Calculated properties

A 2D sheet of Ti3SeS5 (lattice parameters set to Hf3SeS5 values) was studied in PBE (remark: doubtful), where its ionisation energy equals 6.09 eV.

NbW3Si8 in Cmmm (ε_[010] = +1%, uniaxial) was studied in PBEsol, where its lattice constant a equals 4.540 Å, its b equals 7.982 Å, its length of lattice vector c equals 9.070 Å, its D_calc equals 8.780 g/cm³, its mean NN distance equals 2.619 Å and its distance from silicon to the closest atom in its first coordination shell equals 2.605 Å.

CuP2SbSe6 in P-31c (+1.6% (11-20) biaxial strain) was studied in PBE0 (remark: doubtful: the step to a band edge, which was taken from another method's bands, may not hold here), where its calculated E_g equals 2.14 eV.

Within PBEsol, a 2D sheet of AgBiCl4 (lattice parameters set to NaBiCl4 values) (remark: doubtful) is found to have a harmonic mean of the directional hole effective masses of 1.327 m0.

Within PBEsol, Ge2HfSnO6 in I4/m is found to have an effective mass of electrons of 0.40 m0.

Within PET-MAD-S 1.6 (machine-learned potential), Cd7SeSTe5 in Cm is found to have a polycrystalline shear modulus in the Voigt-Reuss-Hill approximation of 12.89 GPa, a Hill-averaged Young's modulus of 34.98 GPa, an isotropic Poisson ratio (VRH) of 0.357, an isotropic aggregate V_P of 3.224 km s⁻¹, a polycrystalline shear wave velocity of 1.521 km s⁻¹ and a Debye temperature from elastic constants of 159.3 K.

PtSn4 in Ccce (ε_[001] = +1.5%, uniaxial) was studied in PET-MAD-S 1.6 (machine-learned potential), where its E_strained − E_unstrained equals 1.221 meV/atom and its longitudinal stress in uniaxial tension (+) or compression (−) equals 1.139 GPa.

Within LDA, Pb3SiS8 in R-3m (+1.6% (0001) biaxial strain, out-of-plane dimension fixed) is found to have an average DOS within approximately ±0.4 eV of the Fermi level of 0.352 states/eV per atom, an E_strained − E_unstrained of 2.392 meV/atom and a mean in-plane normal stress in the tension-positive convention of 1.064 GPa.

Within PBEsol, Sc2AlGaO6 in R3 is found to have an effective mass of electrons of 2.33 m0.

Within PBE+D3(BJ), InGaTe2 in P-6m2 is found to have a mean atomic volume of 32.3 Å³ per atom.

Within WC, Ag2PdSnO4 in I-4m2 is found to have a calculated E_g of 0.00 eV.

Zn2SiO4 in I-42d (ε_[001] = +1.2%, uniaxial) was studied in PBEsol, where its mean atomic volume equals 11.4 Å³ per atom. As measured, unstrained Zn2SiO4 (R-3) has a volume of 12.46 Å³/atom (diffraction).

SnO2 in R32 was studied in PBE (remark: without LO-TO splitting), where its maximum zone-center phonon frequency (no LO-TO splitting) equals 811 cm-1. When SnO2 (P42/mnm) is measured, the highest zone-centre phonon is 781 cm⁻¹ (Raman).

HfSi3CGe3 in Pmm2 was studied in PET-OMAD-S (machine-learned potential), where its ΔH_f equals 0.09 eV/atom.

RuCoSi4 in P4/mmm was studied in PBE, where its C33 equals 222.4 GPa and its C44 equals 88.28 GPa.

Within PBEsol, Ba2MnMoO6 in Fm-3m (+3% biaxial strain in the (001) plane) is found to have a mean atomic volume of 13.4 Å³ per atom. Experimentally, unstrained Ba2MnMoO6 (Fm-3m) has a volume of 13.69 Å³/atom (diffraction).